Simulation summary

Cd2SnPbP3Sb (P1) by PBEsol => volume 27.9 Å³ per atom
HfCrIr6 (P4/mmm) by MACE-MPA-0 (machine-learned potential) => volume 14.8 Å³ per atom
Nb2VMn3 (P63/mmc), parallel magnetic moments by r2SCAN (remark: doubtful) => volume 14.3 Å³ per atom
C4H6Cl10Si4 (P-1), under 4 GPa pressure by rVV10 => volume 15.4 Å³ per atom [measured: C4H6Cl10Si4 (P-1) at ambient pressure: volume = 18.94 Å³/atom (293 K, diffraction)]
Cs2PbTe2 (Ibam), biaxial ε_∥ = +1.2%, (001) plane by PBEsol => volume 49.9 Å³ per atom
C2H9N4O4P (Cc) by rVV10 => volume 9.1 Å³ per atom [measured: volume = 9.31 Å³/atom (293 K, diffraction)]
Ta2CoB2 (Immm) by PBEsol => volume 10.8 Å³ per atom
C7H5Br2NO2 (P-1) by rVV10 => volume 12.0 Å³ per atom [measured: volume = 12.35 Å³/atom (293 K, diffraction)]
RuGe2 (I4/mcm) by PET-MAD-S 1.6 (machine-learned potential) => volume 15.4 Å³ per atom
CoPd2 (Immm), biaxial ε_∥ = +0.75%, (001) plane by SevenNet-0 (machine-learned potential) => volume 14.3 Å³ per atom
ZnCoSe2 (P-4m2) by rVV10 (remark: not the ground state) => volume 21.7 Å³ per atom
Cd5Zn2S6Se (R3m), uniaxial strain ε = -3% along [0001] by PET-OMAD-S (machine-learned potential) => volume 23.3 Å³ per atom
Pt5Co2Sn (I4/mmm) by r2SCAN => volume 14.9 Å³ per atom
NaHgTe (C2/m) by PET-MAD-S 1.6 (machine-learned potential) (remark: doubtful: it relaxed to a cell whose proportions differ from the given one's by over 8%) => volume 33.8 Å³ per atom
Fe (Fm-3m), spins tetrahedral by PBEsol => volume 10.1 Å³ per atom [measured: Fe (Im-3m): volume = 11.78 Å³/atom (diffraction)]
K5PdAgO2 (P4/mmm), +2% uniaxial strain along [001] by GAM => volume 31.6 Å³ per atom
FePb2SeTe2 (C2/m) by PBEsol (remark: doubtful: the cells may differ in a second way, such as a distortion that only some of them made, so their differences needn't come from the stated change) => volume 27.8 Å³ per atom
foordite (Nb2SnO6) by r2SCAN => volume 13.0 Å³ per atom [measured: volume = 12.87 Å³/atom (diffraction)]
Hf2WC2N (Imm2) by HSE06 => volume 11.4 Å³ per atom
CoSn (C2/m) by PBEsol => volume 15.9 Å³ per atom
CsInI3 (R-3), biaxial ε_∥ = +0.75%, (0001) plane by CHGNet 0.3.0 (machine-learned potential) => volume 51.4 Å³ per atom
Zr4W (I4/m) by GAM => volume 21.7 Å³ per atom
NaTaO2 (R3m) by PBEsol => volume 10.9 Å³ per atom
Cu4Zn3 (Immm), at 2.5 GPa by r2SCAN => volume 12.1 Å³ per atom